Calculated properties

According to r2SCAN, Al1 Ga1 Sb2 in R3m has a computed band gap of 0.49 eV.
At the r²SCAN+D4 level, the (311) face of fcc Mg (9.5 Å thick layer) shows a computed band gap of 0.00 eV. In the lab, bulk Mg (phase not stated) shows a band gap of 0 eV (a metal, no gap).
At the HSE06@PBE level, a free-standing 2D crystal of B1 N1 in P6̄m2 (2 layers thick) shows a computed band gap of 5.72 eV. In experiments on B1 N1 (P-6m2), the optical gap is 5.83 eV (film, 1 layer, UV-vis absorption).
At the PBEsol level, As1 K4 P1 Zn1 in R3m shows a computed band gap of 0.88 eV.
According to HSE06@PBE, the (11-20) surface of CdZnSe2 in P3m1 (6.2 Å film) has a computed band gap of 2.84 eV. In experiments on bulk CdZnSe2 (alloy, F-43m), the band gap is 2.1 eV (experimental value quoted from Adachi's 2009 compilation).
According to HSE06@PBE, the (112̄0) face of Cd2 Hg1 S2 Se1 in P3m1 (8.5 Å thick layer) has a computed band gap of 1.97 eV.
According to HSE06, spinel Y₂MgS₄ in Fd3̄m has a computed band gap of 2.78 eV. Experimentally, Y2MgS4 (phase not stated) has a band gap of 2.38 eV (monoclinic).
At the PBEsol level, Hf1 O8 Ti2 Zr1 in I4̄m2 shows a computed band gap of 3.40 eV.
According to vdW-DF-C09, the (001) face of CrB-type NbB (6.3 Å thick layer) has a computed band gap of 0.00 eV. Experimentally, bulk NbB (Cmcm) has a band gap of 0 eV (a metal, no gap).
At the HSE06@PBE level, t-HfO₂ shows a computed band gap of 6.50 eV. Experiment gives HfO2 (phase not stated) a band gap of 5.55 eV.
According to PBE+D3(BJ), the (11-20) surface of In2AlAs3 in P3m1 (6.4 Å film) has a computed band gap of 0.54 eV.
According to HSE06@PBE, the (110) face of rutile-type SiO₂ (11.9 Å thick layer) has a computed band gap of 5.98 eV. Experiment gives bulk SiO2 (P42/mnm) an optical gap of 8.75 eV (single crystal, 290 K, optical absorption threshold).
According to HSE06@PBE, a free-standing 2D crystal of alpha-Bi₂Se₃ (layer number N = 1) has a computed band gap of 1.43 eV. Measurements on Bi2Se3 (tetradymite-type layered, R-3m) find an optical gap of 0.63 eV (few layers, film, 3 layers, optical absorption).
According to r2SCAN, Ba2CdAs2 in Cmc21 has a computed band gap of 0.78 eV.
According to HSE06@PBE, a sheet of Bi2SeTe2 in R3m (2 layers) has a computed band gap of 0.89 eV. In experiments on Bi2SeTe2 (R-3m), the band gap is 0.3 eV (n-type).
At the HSE06@PBE level, a free-standing 2D crystal of beta-MgCl₂ in P3̄m1 (2 layers thick) shows a computed band gap of 7.26 eV. Measurements on bulk MgCl2 (R-3m) find a band gap of 9.2 eV.
According to HSE06@PBE, the (010) face of As4 Sr3 in Fdd2 (4.4 Å thick layer) has a computed band gap of 1.66 eV.
At the LDA (VWN) level, Bi1 S3 Sb1 in P2₁/m shows a computed band gap of 0.37 eV.
At the r²SCAN+D4 level, the (110) face of rock-salt SrTe (18.7 Å thick layer) shows a computed band gap of 1.77 eV. Experimentally, bulk SrTe (Fm-3m) has a smallest direct gap of 3.6 eV (optical spectroscopy).
According to WC, a thin (001)-oriented layer of Mg1 O1 (roughly 8 angstroms thick) has a computed band gap of 3.75 eV.
At the PBE level, a thin (110)-oriented layer of As1 In1 (roughly 13 Å in thickness, outermost As sites occupied by N) shows a computed band gap of 0.00 eV.
At the r²SCAN+D3(BJ) level, Se3 Te1 W2 in C2/m shows a computed band gap of 0.98 eV.
According to revPBE, the (010) face of C1 Ge1 Si4 in Imm2 (7.3 Å thick layer) has a computed band gap of 0.00 eV.
At the LDA level, Cr1 Hf1 N3 Ti1 in I4mm shows a computed band gap of 0.00 eV.